isotropic Eliashberg theory in r²SCAN gives CaRu6P4 [P-6m2] an isotropic Migdal–Eliashberg critical temperature of 0.0 K. Boltzmann equation in r²SCAN gives Sc3MoO6 [Ia-3] (temperature: 300) (remark: without scattering by spins) a mean phonon thermal conductivity at 300 K calculated with the r2SCAN functional of 13.01 W m-1 K-1, a lowest directional κL at 300 K (r2SCAN, phonon BTE) of 13.01 W m-1 K-1 and a max-to-min anisotropy ratio of the phonon thermal conductivity at 300 K from r²SCAN BTE calculations of 1.00. r²SCAN gives Rb2Ag3In [Pmma] a ρ_calc of 5.61 g/cc, an energy relative to the most stable decomposition products of 12 meV/atom, a cohesive energy per atom of 2.15 eV per atom and a DOS at EF of 0.15 per eV per atom. r²SCAN+rVV10, harmonic predicts that GaSi2Sb [I-42d] (element: Si) has a min. optical phonon freq. at Γ (DFT-r2SCAN, neg. if imag.) of 80 cm-1, a frequency of the top phonon branch at Γ at the r2SCAN level, ignoring LO-TO splitting of 396 cm-1, a lowest r2SCAN phonon frequency at zone-boundary points q = G/2 (negative if imaginary) of 62 cm-1, a largest-magnitude imaginary frequency in the r2SCAN phonon spectrum (shown as negative, 0 if none) of 0 cm-1, a phonon cutoff frequency from r2SCAN of 397 cm-1 and a ⟨ωph⟩ (r2SCAN) of 229 cm-1. r²SCANh gives ZnAlAsS [P3m1] a volume per atom of 21.3 A^3/atom. phonons at Γ and the response to a field (r²SCAN+rVV10) predicts that Bi2OSe2 [P4/nmm] (temperature: 600, carriers: electrons, doping: 19) has an effective polar optical phonon energy of 21 meV. Ziman's formula (on r²SCAN's electron-phonon coupling, with PBEsol's spin-orbit correction) predicts that BaMg2Pb2 [P4/nmm] (spin-orbit: if heavy) has a (1/ρ)(dρ/dT) of the phonon-limited resistivity at 300 K in r2SCAN with any SOC correction of 0.343 % per K. rev-vdW-DF2 gives Ti3SiC2 MAX phase a total magnetic moment per atom of 0.00 Bohr magnetons per atom. r²SCAN predicts that GdFe4Ga8 [I4/mmm] (remark: the magnetic order is undecided) has a total magnetic moment per atom of 0.13 Bohr magnetons per atom. r²SCAN predicts that Mg2BiN [Cmcm] has a total magnetic moment per atom of 0.00 Bohr magnetons per atom. In the lab, Dy3GaS6 (Cmc21) shows a band gap of 2.8 eV (powder, optical absorption edge). HSE06 gives Dy3GaS6 [Cmc21] (remark: 4f levels left out) a computed VBM–CBM gap of 3.03 eV. r²SCAN+rVV10 gives the Bi3SbTe2 (021) surface [C2/c] a surface energy γ of 0.37 J/m^2. r²SCAN, static, by perturbation theory gives HgBeS2 [I-42d] a static SHG d_max (parallel polarizations) of 29.65 pm/V and a powder-averaged static SHG coefficient of 21.70 pm/V. isotropic Eliashberg theory in PBEsol gives ScHfSn [P63/mmc] an isotropic Migdal–Eliashberg critical temperature of 3.2 K. In experiments on Zn2P2O7 (C2/c), the formation enthalpy is -600 kcal/mol, or -2.365 eV/atom (single crystal, 298.15 K). r²SCAN predicts that beta-Zn2P2O7 has a formation energy per atom of -2.18 eV per atom. HSE06 predicts that RbOH·H2O [Cmc21] has a computed VBM–CBM gap of 6.11 eV. r²SCAN gives MgHfPt2 [Fm-3m] a bulk modulus B0 of 171 GPa. r²SCAN+rVV10 predicts that the NbIBr3 (013) surface [Immm] has a surface energy γ of 0.15 J/m^2. r²SCAN predicts that GeSb2Te4 [R3m] has a r2SCAN electron-phonon coupling constant λ at a doping of 0.05 holes per atom of 0.315, a r2SCAN ωln for hole doping of 0.05 per atom of 8.1 meV, a superconducting Tc from an anisotropic r2SCAN calculation at a hole concentration of 0.05 per atom of 0.0 K and a superconducting critical temperature Tc at a hole concentration of 0.05 per atom in r2SCAN of 0.0 K. an optimally tuned hybrid with spin-orbit coupling gives RbHfF5 [Cmce] a computed VBM–CBM gap of 12.22 eV. Boltzmann equation in r²SCAN+U predicts that LaCu7O12 [Im-3] has an average frequency-normalised phonon broadening at 300 K from r2SCAN+U Boltzmann transport calculations of 0.86 %. Measurements on Fe2Ti2O7 (phase not stated) find an optical gap of 2.5 eV. r²SCAN+U predicts that Fe2Ti2O7 [C2/m] has a computed VBM–CBM gap of 2.66 eV. r²SCAN gives ScAgSn2 [P4/mmm] a ratio of the second-largest to the largest principal plasma energy of 0.89, a solar-weighted absorptance of a planar surface of 33 %, a light transmittance τv of a layer of thickness 10 nm under daylight illumination of 20 %, a plasmonic figure of merit −ε′/ε″ at 633 nm of 0.34, a reflectivity R(λ = 633 nm) of 64 % and a difference in reflectivity between polarization directions at a wavelength of 633 nm of 12 points. r²SCAN gives Na6SrBr8 [Fm-3m] a total magnetic moment per atom of 0.00 Bohr magnetons per atom. r²SCAN gives MnCo6Al5 [Cmmm] a total magnetic moment per atom of 0.00 Bohr magnetons per atom. HSE06 gives Si(CN2)2 [Pn-3m] a computed Eg (direct) of 5.57 eV. r²SCAN predicts that Fe5Co6Ge [Immm] has a bulk modulus B0 of 197 GPa. Boltzmann equation in r²SCAN predicts that BaZnOS [Cmcm] has a wave-like tunneling fraction of the lattice thermal conductivity at 300 K from the Boltzmann transport equation with r2SCAN of 4.82 %, a max-to-min anisotropy ratio of the phonon thermal conductivity at 300 K from r²SCAN BTE calculations of 1.60, a lowest directional κL at 300 K (r2SCAN, phonon BTE) of 2.56 W m-1 K-1, a mean relative phonon linewidth at 300 K (BTE, r2SCAN) of 3.14 % and a mean phonon thermal conductivity at 300 K calculated with the r2SCAN functional of 3.3 W m-1 K-1. Measurements on Hf5Rh2In4 (Pbam) find a volume of 19.88 Å³/atom (diffraction). r²SCAN predicts that Hf5Rh2In4 [Pbam] has a volume per atom of 20.1 A^3/atom. Boltzmann equation in r²SCAN predicts that ordered CdSiAs0.5P1.5 [C2] has a wave-like tunneling fraction of the lattice thermal conductivity at 300 K from the Boltzmann transport equation with r2SCAN of 0.73 %, a max-to-min anisotropy ratio of the phonon thermal conductivity at 300 K from r²SCAN BTE calculations of 1.08, a lowest directional κL at 300 K (r2SCAN, phonon BTE) of 9.74 W m-1 K-1, a mean relative phonon linewidth at 300 K (BTE, r2SCAN) of 0.94 % and a mean phonon thermal conductivity at 300 K calculated with the r2SCAN functional of 10.1 W m-1 K-1. HSE06 predicts that Ba5(BO3)3(CN) [C2221] has a computed Eg (direct) of 5.07 eV. r²SCAN, from the Fermi surface gives Hf2Ga3 [Fdd2] a mean intraband plasma frequency of 3.53 eV.